- Ba2 F6 Sn1 [Immm, #71]: r2SCAN+rVV10 hole mass (harmonic mean over directions) 2.589 m_e
- ordered Cd0.5Mg0.5S0.75Se0.25 [Pmm2, #25]: DFT-HSE06 lattice constant a 4.137 Å, lattice constant b 4.145 Å, lattice constant c 11.61 Å, density 3.741 g/cm³, mean distance to the nearest neighbour 2.497 Å
- orthorhombic RuB2, +1% biaxial strain in the (100) plane: MACE-MPA-0 (machine-learned potential) lowest optical phonon at the zone centre (negative if imaginary) 140.1 cm⁻¹
- Ge5S2Se3 [I4/mmm]: DFT-PBEsol volume 21 Å³/atom
- Cd1 Li1 Rb1 S1 Se1 [C2221, #20]: DFT (LDA) (remark: doubtful: it includes the strain energy of another functional's geometry) energy of mixing from RbLiCdS2 and RbLiCdSe2 in the I-4m2 structure 3.259 meV/atom
- Ag5 Sc1 [F-43m, #216]: DFT-HSE06 shear modulus (Hill average) 29.81 GPa, Young's modulus (Hill average) 80.26 GPa, elastic constant C11 119.3 GPa, elastic constant C12 70.97 GPa, elastic constant C44 34.29 GPa, Poisson's ratio (Hill average) 0.346
- ZrTiPt2Si2 [P-4m2], -3% biaxial strain in the (001) plane: PET-OMAD-S (machine-learned potential) lowest optical phonon at the zone centre (negative if imaginary) 100.7 cm⁻¹
- C4 Si1 Ta1 Ti6 [P-6m2, #187]: PET-MAD-S 1.6 (machine-learned potential) elastic constant C44 62.28 GPa, Poisson's ratio (Hill average) 0.300, longitudinal speed of sound in a polycrystal 6.868 km/s, transverse speed of sound in a polycrystal 3.672 km/s, elastic Debye temperature 525.4 K
- TeO3 [R-3c], -3% biaxial strain in the (0001) plane: DFT (LDA) volume 11 Å³/atom [lab value: unstrained TeO3 (R-3c): volume = 11.35 Å³/atom (diffraction)]
- AuNiSn4 [P4/mmm]: DFT-HSE06 volume 23 Å³/atom
- Ca1 Cu2 Si1 Te4 [I-42m, #121]: DFT-HSE06 (remark: without LO-TO splitting) highest zone-center phonon 369 cm-1
- cubic perovskite KTaO3, +1% uniaxial strain along [111]: DD-r2SCANH calculated band gap 4.2 eV [lab value: KTaO3 (Pm-3m): band gap = 3.5 eV (n-type)]
- Al7 Ba2 Cu1 [P-4m2, #115]: HSE03 (remark: doubtful) density of states within about 0.2 eV of the Fermi level 0.323 states/eV per atom
- K2CdThTe4 [P2/m]: DFT-PBEsol hole mass (harmonic mean over directions) 0.529 m_e, shear modulus (Hill average) 10.72 GPa, Young's modulus (Hill average) 28.45 GPa, Poisson's ratio (Hill average) 0.327, longitudinal speed of sound in a polycrystal 2.755 km/s
- Al2B3N5 [Imm2], +1% biaxial strain in the (001) plane: DFT-r2SCAN volume 8 Å³/atom
- S4 Ti1 V1 [P2/m, #10]: HSE06+D3(BJ) magnetic moment 0.2 μB/atom